First-principles data

compound; space group; experimental value; method; volume per atom [Å^3/atom]
Al3Cu2Sc; P6/mmm, no. 191; -; PET-OMat-S (machine-learned potential); 15.9
AgAu3CaP2; Amm2, no. 38; -; r2SCAN meta-GGA; 19.0
Mo6Ti; Fmmm, no. 69; -; MACE-MPA-0 (machine-learned potential); 15.8
MoReS3Se3Ti; Cm, no. 8; -; rVV10; 20.1
Zr3NbTa2Au4; Amm2; -; DFT (PBEsol); 18.5
GaAlSbP; Pm; -; DFT-LDA; 24.0
Au2Br4LiNa; P2/m, no. 10; -; PET-OMat-S (machine-learned potential); 31.9
chalcopyrite GaLiSe2; -; GaLiSe2 (Pna21): volume 22.98 Å³/atom (diffraction); r2SCAN meta-GGA; 23.3
monoclinic InO4Ta; -; volume 11.98 Å³/atom (diffraction); TM; 12.2
Cr2Rh2Ta7V; Cm, no. 8; -; r2SCAN meta-GGA; 15.9
AgCu3Pb2Te6; P1, no. 1; -; PET-MAD-S 1.6 (machine-learned potential); 31.1
Ba3F8Ra; Pm-3m, no. 221; -; HISS; 20.2